Simulation summary

Crystal	Space group	Case	Functional	Remark	Result	observed
Pd8PI	P-4	-	PBE	-	C33 138.3 GPa; C44 35.41 GPa	-
PbCdS2	P4/mmm	on the lattice of SnCdS2	PBE	-	C33 148.2 GPa; C44 21.79 GPa; Poisson's ratio (Hill) 0.301; longitudinal wave velocity of the polycrystalline aggregate 4.065 km s⁻¹; v_t (polycrystal) 2.169 km s⁻¹; Debye temperature from elastic constants 252.9 K	-
2H-tungsten disulfide	P63/mmc	-	rev-vdW-DF2	-	C33 52.32 GPa; C44 17.48 GPa; Poisson's ratio (Hill) 0.206	-
TiMoN2	P-3m1	-	PBEsol	-	C33 799.4 GPa; C44 272.8 GPa; Poisson's ratio (Hill) 0.221; longitudinal wave velocity of the polycrystalline aggregate 9.301 km s⁻¹; v_t (polycrystal) 5.567 km s⁻¹; Debye temperature from elastic constants 862.5 K	-
gallium nitride	R-3m	-	PBEsol	-	C33 424.7 GPa; C44 61.51 GPa; Poisson's ratio (Hill) 0.242; longitudinal wave velocity of the polycrystalline aggregate 6.861 km s⁻¹; v_t (polycrystal) 4.002 km s⁻¹; Debye temperature from elastic constants 579.4 K	GaN (P63mc): Poisson's ratio 0.18 (single crystal, 298 K), transverse speed of sound 4.444 km/s (single crystal, average of measured single-crystal elastic constants), Debye temperature 600 K (298 K); GaN (wurtzite, P63mc): longitudinal speed of sound 8 km/s
BiGaO3	R3c	-	LDA	-	C33 198.1 GPa; C44 53.25 GPa; Poisson's ratio (Hill) 0.321; longitudinal wave velocity of the polycrystalline aggregate 4.827 km s⁻¹; v_t (polycrystal) 2.478 km s⁻¹; Debye temperature from elastic constants 364.2 K	-
wurtzite zinc sulfide	P63mc	-	PBE	-	C33 136.4 GPa; C44 27.63 GPa; Poisson's ratio (Hill) 0.298; longitudinal wave velocity of the polycrystalline aggregate 5.321 km s⁻¹; v_t (polycrystal) 2.855 km s⁻¹; Debye temperature from elastic constants 348.6 K	C33 140 GPa (single crystal, ultrasonic), C44 28.6 GPa, Poisson's ratio 0.31 (single crystal); ZnS (F-43m): transverse speed of sound 2.776 km/s (295 K, Voigt-Reuss-Hill average of measured elastic constants); ZnS (phase not stated): Debye temperature 315 K (calorimetric, low-temperature limit); ZnS (sphalerite, F-43m): longitudinal speed of sound 5.31 km/s
YH2Cl	P6/mmm	-	PBE	-	C33 214.9 GPa; C44 4.72 GPa; Poisson's ratio (Hill) 0.313	-
ScAlN2	P4/mmm	-	PBEsol	-	C33 404.8 GPa; C44 202.3 GPa	-
Cd2ZnTe3	P3m1	-	LDA	-	C33 83.37 GPa; C44 15.37 GPa; Poisson's ratio (Hill) 0.335; longitudinal wave velocity of the polycrystalline aggregate 3.464 km s⁻¹; v_t (polycrystal) 1.725 km s⁻¹; Debye temperature from elastic constants 182.6 K	-
1T-ZrSe2	P-3m1	-	rev-vdW-DF2	-	C33 40.84 GPa; C44 12.79 GPa	-
cristobalite-type aluminum phosphate	I-4	-	r²SCAN	-	C33 66.49 GPa; C44 17.05 GPa; Poisson's ratio (Hill) 0.103; longitudinal wave velocity of the polycrystalline aggregate 4.859 km s⁻¹; v_t (polycrystal) 3.231 km s⁻¹; Debye temperature from elastic constants 423.0 K	AlPO4 (α-quartz type, P3121): Poisson's ratio 0.09 (298 K, Hill average from single-crystal constants, ultrasonic pulse), longitudinal speed of sound 5.29 km/s (298 K, Hill average from single-crystal constants, ultrasonic pulse), transverse speed of sound 3.55 km/s (298 K, Hill average from single-crystal constants, ultrasonic pulse), Debye temperature 492.5 K (298 K, from elastic constants, ultrasonic pulse)
wurtzite indium phosphide	-	-	PBE	-	C33 119.3 GPa; C44 25.79 GPa; Poisson's ratio (Hill) 0.278; empirically predicted hardness H_V 4.671 GPa; longitudinal wave velocity of the polycrystalline aggregate 4.687 km s⁻¹; v_t (polycrystal) 2.599 km s⁻¹	InP (F-43m): longitudinal speed of sound 5.13 km/s, transverse speed of sound 3.08 km/s; InP (cubic, F-43m): Knoop hardness 535 kgf/mm² (298 K); InP (zincblende, F-43m): Poisson's ratio 0.37 (single crystal, 300 K, stress and strain within (111) plane, derived from measured elastic constants, ultrasound velocity)
YAlAs2	P4/mmm	-	PBEsol	-	C33 157.6 GPa; C44 20.17 GPa; Poisson's ratio (Hill) 0.285; longitudinal wave velocity of the polycrystalline aggregate 5.073 km s⁻¹; v_t (polycrystal) 2.781 km s⁻¹; Debye temperature from elastic constants 330.6 K	-
InAl2Sb3	P3m1	-	PBEsol	-	C33 94.86 GPa; C44 22.90 GPa; Poisson's ratio (Hill) 0.279; empirically predicted hardness H_V 3.916 GPa; longitudinal wave velocity of the polycrystalline aggregate 4.213 km s⁻¹; v_t (polycrystal) 2.333 km s⁻¹	-
2H-tungsten diselenide	P63/mmc	-	optB88-vdW	-	C33 45.32 GPa; C44 12.77 GPa; Poisson's ratio (Hill) 0.221	WSe2 (2H, P63/mmc): C33 52.1 GPa (few layers, 300 K, Raman spectroscopy with linear chain analysis), C44 18.6 GPa (few layers, 300 K, Raman spectroscopy with linear chain analysis)
Cu2InGaO4	P-3m1	-	PBEsol	-	C33 413.9 GPa; C44 22.59 GPa; Poisson's ratio (Hill) 0.364; longitudinal wave velocity of the polycrystalline aggregate 5.671 km s⁻¹; v_t (polycrystal) 2.623 km s⁻¹; Debye temperature from elastic constants 381.1 K	-
mercuric chloride	R-3m	-	rev-vdW-DF2	-	C33 23.81 GPa; C44 5.14 GPa; Poisson's ratio (Hill) 0.414	-
Cd2SeTe	R3m	-	PBE	-	C33 66.05 GPa; C44 12.07 GPa	-
KBa4Bi3O	I4/mcm	-	PBE	-	C33 42.54 GPa; C44 16.73 GPa; Poisson's ratio (Hill) 0.228; longitudinal wave velocity of the polycrystalline aggregate 2.713 km s⁻¹; v_t (polycrystal) 1.610 km s⁻¹; Debye temperature from elastic constants 156.6 K	-
AlB2-type HfB2	P6/mmm	-	PBE	-	C33 451.8 GPa; C44 262.8 GPa; Poisson's ratio (Hill) 0.136; longitudinal wave velocity of the polycrystalline aggregate 7.204 km s⁻¹; v_t (polycrystal) 4.675 km s⁻¹; Debye temperature from elastic constants 710.0 K	Poisson's ratio 0.12 (AlB2 type), Debye temperature 499 K (calorimetric, low-temperature heat capacity)
Mg3ZnO4	R-3m	-	r²SCAN+rVV10	-	C33 361.5 GPa; C44 97.70 GPa	-
InAlSb2	R3m	-	LDA	-	C33 97.86 GPa; C44 23.87 GPa; Poisson's ratio (Hill) 0.276; empirically predicted hardness H_V 4.069 GPa; longitudinal wave velocity of the polycrystalline aggregate 4.103 km s⁻¹; v_t (polycrystal) 2.284 km s⁻¹	-
LiMo3Se6	P-3m1	-	GFN1-xTB (tight binding)	doubtful: it relaxed to a cell whose proportions differ from the given one's by over 8%	C33 103.0 GPa; C44 18.02 GPa	-
rutile WO2	P42/mnm	-	PBE	-	C33 502.2 GPa; C44 149.4 GPa; Poisson's ratio (Hill) 0.276	-
platinum disulfide	P-3m1	-	optB88-vdW	doubtful: it relaxed to a cell whose proportions differ from the given one's by over 8%	C33 29.16 GPa; C44 24.97 GPa	-
Mg2TiHfO6	R3	-	PBEsol	-	C33 240.5 GPa; C44 75.39 GPa; Poisson's ratio (Hill) 0.283; longitudinal wave velocity of the polycrystalline aggregate 6.911 km s⁻¹; v_t (polycrystal) 3.801 km s⁻¹; Debye temperature from elastic constants 571.5 K	-
wurtzite aluminum arsenide	P63mc	-	PBEsol	-	C33 147.3 GPa; C44 31.11 GPa	-
LaGe2TaO8	I-4m2	-	PBE	-	C33 387.2 GPa; C44 51.61 GPa; Poisson's ratio (Hill) 0.331; longitudinal wave velocity of the polycrystalline aggregate 6.275 km s⁻¹; v_t (polycrystal) 3.154 km s⁻¹; Debye temperature from elastic constants 447.8 K	-
Be3CoO4	I-42m	-	r²SCAN+rVV10	-	C33 270.3 GPa; C44 144.8 GPa; maximum local spin moment 2.348 μB; Poisson's ratio (Hill) 0.277; longitudinal wave velocity of the polycrystalline aggregate 9.389 km s⁻¹; v_t (polycrystal) 5.215 km s⁻¹	-
wurtzite cadmium selenide	P63mc	-	PBEsol	-	C33 83.79 GPa; C44 13.03 GPa; Poisson's ratio (Hill) 0.369; longitudinal wave velocity of the polycrystalline aggregate 3.588 km s⁻¹; v_t (polycrystal) 1.635 km s⁻¹; Debye temperature from elastic constants 180.6 K	C33 83.6 GPa (hexagonal, single crystal, constant electric field), C44 13.2 GPa (at room temperature, on a single crystal), Poisson's ratio 0.37, longitudinal speed of sound 3.86 km/s (300 K), transverse speed of sound 1.622 km/s (polycrystal, 295 K, ultrasonic pulse-echo), Debye temperature 180 K
stishovite (SiO2)	P42/mnm	-	PBE	-	C33 691.4 GPa; C44 229.0 GPa	C33 776 GPa (stishovite (rutile structure), 298 K), C44 252 GPa (stishovite (rutile structure), 298 K)